Computed values

| Crystal | Symmetry | Case | experiment | Method | Mean atomic volume [Å³/atom] |
|---|---|---|---|---|---|
| monoclinic P4ON6 | C2 | - | - | r2SCAN+rVV10 | 12 |
| cubic Fe4Co3Ga | Im-3m | - | - | r2SCAN meta-GGA | 12 |
| orthorhombic BaHgO2 | Pnnm | - | BaHgO2 (P6322): volume = 20.59 Å³/atom (diffraction) | HSEsol | 20 |
| tetragonal Ag2BaSe2 | I4/mmm | - | - | r2SCAN meta-GGA | 25 |
| monoclinic Li3Ag3Mn2Cl10 | C2/m | - | - | r2SCAN+U+rVV10 | 21 |
| tetragonal CeRhPd2 | P4/mmm | - | - | r2SCAN meta-GGA | 17 |
| tetragonal Na2C2 | I41/acd | - | volume = 18.29 Å³/atom (diffraction) | r2SCAN meta-GGA | 18 |
| triclinic CsPbI3 | P-1 | - | CsPbI3 (Pnma): volume = 44.39 Å³/atom (293 K, diffraction) | r2SCAN+rVV10 | 49 |
| Sr4ZnOS4 | R-3m | no spin | - | r2SCAN meta-GGA | 25 |
| beta-K2AgF4 | - | - | K2AgF4 (Cmce): volume = 17.95 Å³/atom (200 K, diffraction) | r2SCAN meta-GGA | 17 |
| rhombohedral Zn3Ni4O8 | R-3m | - | - | r2SCAN+U | 10 |
| monoclinic Mn2CrCl6 | C2/m | - | - | r2SCAN+U | 24 |
| tetragonal Mg6Ti8Nb4N17 | I41/a | - | - | r2SCAN meta-GGA | 10 |
| tetragonal Rb2MgNiF6 | P4/mmm | - | - | r2SCAN+U | 13 |
| orthorhombic CsCeCdSe3 | Cmcm | - | volume = 32.91 Å³/atom (153 K, diffraction) | r2SCAN meta-GGA | 34 |
| 1:2 ordered perovskite Ba3MgNb2O9 | - | - | volume = 13.65 Å³/atom (diffraction) | r2SCAN meta-GGA | 14 |
| cubic Co7Ge | Im-3m | - | - | r2SCAN meta-GGA | 11 |
| Ti3SnC | Pm-3m | - | - | r2SCAN meta-GGA | 15 |
| cubic MnFeCoIr | F-43m | - | - | r2SCAN meta-GGA | 13 |
| monoclinic Ni2Mn3F10 | C2/m | - | - | r2SCAN+U | 12 |
| monoclinic Y2HfO5 | C2/c | - | - | HSE06 hybrid DFT | 14 |
| orthorhombic LiBO2 | Pmc21 | - | LiBO2 (P21/c): volume = 9.26 Å³/atom (diffraction) | r2SCAN+rVV10 | 7 |
| orthorhombic NaAlO2 | Pna21 | - | - | DFT (PBE) | 13 |
| TiMnFe2Co4 | I4/mmm | - | - | r2SCAN meta-GGA | 12 |